Calculated properties

Within r2SCAN meta-GGA, AgAlSiTe4 (I-4) (+1.6% strain applied along the [001] axis) is found to have a hole effective mass (harmonic mean over directions) of 0.330 mₑ, a strain energy E_s of 0.678 meV per atom and a σ_uniaxial (tensile > 0) of 0.457 GPa.

Within HSE06 hybrid DFT, bismuth oxyselenide (I4/mmm) (shear strain of +1.5% between the [001] and [100] directions) is found to have an average nearest-neighbor distance ⟨d_NN⟩ of 2.484 Å, a distance from selenium to the closest atom in its first coordination shell of 3.248 Å and a largest Se–ligand distance in the first coordination shell of 3.876 Å.

Within r2SCAN meta-GGA, Mn2Co3Pt4Ni3 (P2/m) is found to have a density of electronic states g(E) within roughly 0.4 eV on either side of the Fermi level of 0.847 states/eV per atom, a spin polarisation near the Fermi level of -48.67 % and a maximum site-projected spin moment of 3.705 Bohr magnetons.

Cs2Lu2Bi2S (I4/mmm) (+0.8% strain applied along the [100] axis) was studied in DFT (PBEsol), where its mean atomic volume equals 36.6 A^3/atom.

Al4NP2As (Pmm2) was studied in SevenNet-l3i5 (machine-learned potential), where its G_H equals 40.47 GPa, its VRH Young's modulus equals 105.2 GPa, its Poisson's ratio from the Hill-averaged bulk and shear moduli equals 0.300, its H_V (empirical estimate) equals 6.111 GPa, its longitudinal wave velocity of the polycrystalline aggregate equals 6.892 km s⁻¹ and its speed of sound (shear waves, polycrystal) equals 3.683 km s⁻¹.

HFeOSe (Pm) (under biaxial strain of -2% in the (010) plane) was studied in r2SCAN meta-GGA, where its unit-cell parameter a equals 5.794 Å, its b lattice parameter equals 3.148 Å, its c equals 5.948 Å, its crystal density equals 4.675 g/cm³, its average nearest-neighbor distance ⟨d_NN⟩ equals 1.618 Å and its distance from iron to the closest atom in its first coordination shell equals 1.809 Å.

Within SevenNet-0 (machine-learned potential), SrCaCd4Al4N8 (P1) is found to have a G_H of 45.77 GPa, a VRH Young's modulus of 119.6 GPa, a Poisson's ratio from the Hill-averaged bulk and shear moduli of 0.307, a longitudinal wave velocity of the polycrystalline aggregate of 5.584 km s⁻¹, a speed of sound (shear waves, polycrystal) of 2.948 km s⁻¹ and a θ_D from elastic constants of 407.4 K.

SrMnWO6 (P312) was studied in evGW0@r²SCAN, where its calculated VBM–CBM gap equals 4.08 eV.

Within TM, In4SnC2Te (P-6m2) is found to have a formation energy of 0.54 eV atom⁻¹.

Within DFT (PBEsol), TaAg2Al5 (I4/mmm) is found to have a formation energy of -0.15 eV atom⁻¹.

Bi (P63/mmc) was studied in PBEsol+D3 (remark: doubtful: it includes the strain energy of another functional's geometry), where its energy relative to the Pnma phase equals 57.77 meV per atom.

Within DFT-LDA, ZrMoSnS6 (P3m1) is found to have a density of electronic states g(E) within roughly 0.2 eV on either side of the Fermi level of 0.242 states/eV per atom.

Within SevenNet-0+D3(BJ) (machine-learned potential), Ca2ZnO3 (P-3m1) (remark: without LO-TO splitting) is found to have a highest Γ-point phonon frequency of 508 cm-1.

Within r2SCAN meta-GGA, InGa5Al2P2As6 (Fmm2) (-3% biaxial strain in the (001) plane) is found to have a hole effective mass (harmonic mean over directions) of 0.188 mₑ, a strain energy E_s of 16.92 meV per atom and an average in-plane stress (σ_xx + σ_yy)/2 (tensile > 0) of -4.052 GPa.

Within DFT (PBEsol), Zn2GaAl (C2/m) (under biaxial strain of +1.2% in the (001) plane) (remark: doubtful: the k-mesh, or the interpolation on it, may be too coarse) is found to have a density of electronic states g(E) within roughly 0.2 eV on either side of the Fermi level of 0.311 states/eV per atom and a mean Fermi velocity ⟨v_F⟩ of 13.37 10⁵ m/s.

Within r2SCAN meta-GGA, In3BP4 (Imm2) (under biaxial strain of -2.4% in the (001) plane) is found to have a mean atomic volume of 22.3 A^3/atom.

Within r2SCAN meta-GGA, wurtzite mercuric sulfide is found to have a formation energy of -0.19 eV atom⁻¹. As measured, HgS (P3121) has a formation enthalpy of -58.2 kJ/mol, or -0.302 eV/atom (298 K, red form).

Within r2SCAN meta-GGA, Cu3Ti-type Cu3Sn is found to have a mean atomic volume of 14.0 A^3/atom. In experiments on it, the volume is 14.05 Å³/atom (diffraction).

Within SOGGA11, vanadium tribromide (C2/m) (AFM, alternating (100) planes) is found to have a density of electronic states g(E) within roughly 0.4 eV on either side of the Fermi level of 0.950 states/eV per atom and a maximum site-projected spin moment of 1.800 Bohr magnetons.

TiWPtCu (Pm) was studied in r²SCAN+rVV10, where its density of electronic states g(E) within roughly 0.2 eV on either side of the Fermi level equals 0.592 states/eV per atom.

boron nitride (Fmm2) (shear strain of +4.5% between the [100] and [010] directions) was studied in DFT-LDA, where its electron effective mass m* equals 0.45 mₑ.

Mn4GaPb3 (R3) was studied in DFT (PBEsol), where its magnetic moment per atom equals 1.35 μ_B/atom.

Within Stillinger-Weber (force field), Cd4ZnS5 (I-4m2) (-1.6% biaxial strain in the (001) plane) is found to have a strain energy E_s of 4.814 meV per atom and an average in-plane stress (σ_xx + σ_yy)/2 (tensile > 0) of -2.071 GPa.

AuCu8 (I4/mmm) was studied in SevenNet-l3i5 (machine-learned potential), where its mean atomic volume equals 12.6 A^3/atom.